crystal, symmetry, system, theory, result, experiment
tetragonal barium tellurate (BaTeO4), I41/a, -, r²SCAN, volume per atom 17.0 Å^3/atom, "BaTeO4 (P21/c): volume 16.71 Å³/atom (295 K, diffraction)"
orthorhombic RbAgC3N3, C222, -, r²SCAN, volume per atom 36.5 Å^3/atom, -
double perovskite Ba2MnWO6, Fm-3m, -, PBE+U, density 7.08 g/cm³, -
rhombohedral BaCsF3, R-3, -, HSE, calculated Eg (direct) 7.69 eV, -
rhombohedral Al3Ni5, R-3m, -, r²SCAN, volume per atom 11.3 Å^3/atom, -
tetragonal manganese(II) tungstate (MnWO4), I41md, -, PBE+U, density 6.93 g/cm³, "MnWO4 (monoclinic, P2/c): density 7.261 g/cm³ (X-ray)"
KZn4P3, R-3m, -, r²SCAN, density 4.10 g/cm³; energy relative to competing phases -8 meV atom⁻¹; cohesive energy per atom 2.52 eV atom⁻¹, -
cubic IrSiSb, P213, -, GGA-PBE, heat of formation -0.30 eV atom⁻¹, -
tetragonal Cu2LiSbS4, P-42m, -, HSE, volume per atom 20.1 Å^3/atom, -
tetragonal copper iron tin sulfide (Cu2FeSnS4), I-42m, -, r²SCAN, density 4.53 g/cm³; energy relative to competing phases 20 meV atom⁻¹; cohesive energy per atom 3.92 eV atom⁻¹, "density 4.4 g/cm³ (stannite, mineral specific gravity)"
orthorhombic GeSi2O6, Fdd2, -, r²SCAN, magnetization M 0.00 Bohr magnetons per atom, -
Pd3Sb, I4/mmm, -, r²SCAN, density 11.26 g/cm³; energy relative to competing phases 46 meV atom⁻¹; cohesive energy per atom 4.09 eV atom⁻¹; electronic DOS g(EF) 0.26 per eV per atom, -
GaMn2C MAX phase, P63/mmc, -, r²SCAN, maximum atomic magnetic moment μ_max 2.38 Bohr magnetons; μ_0M_s 0.00 T; absolute value of the spin polarization at EF 0.0 %; min(E_non-FM) − EFM -21 meV per magnetic atom, "GaMn2C (P63/mmc): ordered moment 1.51 μB (film, 150 nm, for Mn, 300 K, neutron diffraction)"
rhombohedral CuCaLiF6, R-3, -, r²SCAN, heat of formation -2.83 eV atom⁻¹, -
Rb2LiAlF6, R-3m, -, TASK, calculated min. direct gap minus Eg (TASK mGGA) 0.00 eV, -
orthorhombic IrCoGe2, Pmn21, -, r²SCAN, B0 153 GPa, -
tetragonal FeV, P4mm, -, r²SCAN, maximum atomic magnetic moment μ_max 2.62 Bohr magnetons; μ_0M_s 0.00 T; absolute value of the spin polarization at EF 0.0 %, "FeV (CsCl type, ordered, Pm-3m): ordered moment 1.14 μB (for Fe, approximate, derived from sublattice moments of 80% ordered sample); FeV (Pm-3m): net moment 0.41 μB/atom (roughly)"
Ag2ZnGaS4, I-4, -, r²SCAN, volume per atom 21.3 Å^3/atom, -
rhombohedral CuBa2O2Cl, R-3m, -, GGA-PBE, density 4.40 g/cm³; energy relative to competing phases -69 meV atom⁻¹; cohesive energy per atom 4.65 eV atom⁻¹, -
cubic Ir2Cr2Sr3O12, Pn-3m, -, r²SCAN, heat of formation -2.02 eV atom⁻¹, -
monoclinic MgY4S7, Cm, -, HSE, calculated energy gap 1.83 eV, -
LaMnGe2, Cmcm, -, r²SCAN, density 6.62 g/cm³; energy relative to competing phases 14 meV atom⁻¹; cohesive energy per atom 4.41 eV atom⁻¹; electronic DOS g(EF) 0.37 per eV per atom, -
tetragonal MnSr3AsF5, P4/nmm, -, r2SCAN+U, magnetization M 0.00 Bohr magnetons per atom, -
hexagonal perovskite rubidium magnesium hydride, -, -, r²SCAN, magnetization M 0.00 Bohr magnetons per atom, -
orthorhombic SnLi5, Cmcm, -, r²SCAN, volume per atom 17.9 Å^3/atom, -
orthorhombic Li2RbAs, Pmmn, -, r2SCAN+rVV10, magnetization M 0.00 Bohr magnetons per atom, -
cubic Ni4ZrTe, F-43m, -, r²SCAN, volume per atom 13.9 Å^3/atom, -
triclinic Cl6O8F4, P-1, -, r2SCAN+rVV10, calculated energy gap 2.75 eV, -
Gd2Cu2In, P4/mbm, -, r²SCAN, volume per atom 21.6 Å^3/atom, -
triclinic ZnCu2B2S5, P1, compare: mixture, BEEF-vdW, energy of formation ΔEf at the BEEF-vdW level -0.401 eV atom⁻¹; σ(ΔEf) over the BEEF-vdW ensemble 0.097 eV atom⁻¹; ensemble uncertainty of the reaction energy for formation from the competing phases 5 meV atom⁻¹; proportion of ensemble members predicting it to be more stable than the competing-phase mixture 0.0 %, -
Ca2TiTcO6, P21/c, -, r²SCAN, maximum atomic magnetic moment μ_max 1.59 Bohr magnetons; μ_0M_s 0.00 T; min(E_non-FM) − EFM -61 meV per magnetic atom, -
CaMnNi4As4, I-4m2, -, r2SCAN+rVV10, magnetization M 0.00 Bohr magnetons per atom, -